DFT results

Calculations on a neutral Zn-on-Ti antisite (site 3 of 3) in Ti5Ir6Zn (C2/m) (24-atom cell) with optPBE-vdW yield a N(E) within ~0.4 eV of E_F of 0.576 states/eV per atom.
Calculations on Cs4Ti3S14 (C2/c, #15) with r2SCAN meta-GGA yield a unit cell dimension a of 21.59 Å, a lattice parameter b of 8.531 Å, a lattice parameter c of 13.99 Å and a lattice parameter β (conventional cell) of 114.2 deg. As measured, it has a = 21.329, b = 8.415, c = 13.678 Å (153 K, on the paper's own axes).
With r2SCAN meta-GGA, we obtain for a CaNiO3(100) slab (I4/mcm, #140) (7.6-Å-thick slab) a N(E) within ~0.2 eV of E_F of 0.271 states/eV per atom, a spin polarization near the Fermi level of 5.85 % and a maximum spin magnetic moment on a single atom of 0.946 μB.
Calculations on a Hf2CoAu(010) slab (P2_1/m, #11) (4.2-Å-thick slab) with rMS-RPBEl yield a calculated energy band gap of 0.00 eV.